DFT results

At the r2SCAN level, zinc tantalate [P-31m] shows an E_f of -2.70 eV per atom.

According to HSE06, Cs2KSb (cesium potassium antimonide) [F-43m] has a theoretical smallest valence-to-conduction band separation at the same k-point of 1.81 eV.

At the r²SCAN+rVV10 level, the Ra-Ba-Pb compound RaBaPb [Pm] shows a bulk modulus of 20 GPa.

According to evGW0 from PBE, SnSb2Te4 [R-3m] has an E_g^dir (evGW₀) of 0.42 eV.

According to r²SCAN+rVV10, Sr4Cr5O9 (strontium chromium oxide) [Cmmm] has a theoretical smallest valence-to-conduction band separation at the same k-point of 0.68 eV.

In the lab, EuGa (P-1) shows a volume of 27.53 Å³/atom (diffraction). At the PBE level, EuGa [Pm-3m] shows a V/N of 26.3 Å3/atom.

According to r²SCAN+rVV10, the Rb-Ba-Bi compound RbBaBi [P63/mmc] has a bulk modulus of 23 GPa.

According to r2SCAN, Au6BeSi (gold beryllium silicide) [R-3] (treated as non-magnetic) has a V/N of 17.1 Å3/atom.

At the r²SCAN+U level, LiCo3O5 (lithium cobalt oxide) [Cmcm] shows a largest local moment of 2.86 μ_B, a saturation magnetic polarisation J_s of 0.00 T and a FM stabilisation energy against the most favourable competing order of -201 meV per magnetic atom.

According to r2SCAN, the Zr-Mo-Pd compound ZrMoPd6 [P63/mmc] has a V/N of 15.6 Å3/atom.

According to PBE, strontium metaborate [C2] has a theoretical density of 3.23 g/cm3, an energy above the convex hull of competing phases of 6 meV/atom and a cohesive energy E_c of 6.51 eV per atom.

According to r²SCAN, Reuss's bound at 300 K, LiNb4S8 (lithium niobium sulfide) [R3m] has a Reuss bulk modulus K_R at 300 K (r2SCAN) of 26 GPa.

According to r2SCAN, the Th-Rh-Sn compound ThRhSn [F-43m] has a magnetic moment of 0.22 μB/atom.

Experimentally, CoI2 (α, P-3m1) has a density of 5.584 g/cm³. At the r²SCAN+U level, CoI2 [I-43m] shows a theoretical density of 3.47 g/cm3 and an energy above the convex hull of competing phases of -287 meV/atom.

According to r2SCAN, MnIO3F [Pnma] has a V/N of 15.5 Å3/atom.

According to r²SCAN+rVV10, BC8N [P3m1] has an E_f of -0.28 eV per atom.